Computed values

Q: What does M06-SX give for Zn<sub>3</sub>Cd<sub>3</sub>SSe<sub>5</sub> (P3m1)?
A: The electron effective mass is 0.13 electron masses.

Task: estimate the PET-OMat-S (machine-learned potential) result for Ba3BiO (Pm-3m) (+1% biaxial strain in the (111) plane).
Answer: energy relative to the unstrained cell 1.315 meV/atom and mean in-plane stress, positive in tension 0.625 GPa

Q: What does MGGAC give for InHgAs (C2/m) (uniaxial strain ε = +1.2% along [001])?
A: The density of states within about 0.2 eV of the Fermi level is 0.319 states/eV per atom.

When unstrained PbO (Pbcm) is measured, the volume is 19.30 Å³/atom (diffraction).
Q: What does optB88-vdW give for orthorhombic plumbous oxide (uniaxial strain ε = +1% along [010])?
A: The volume is 20 Å³ per atom.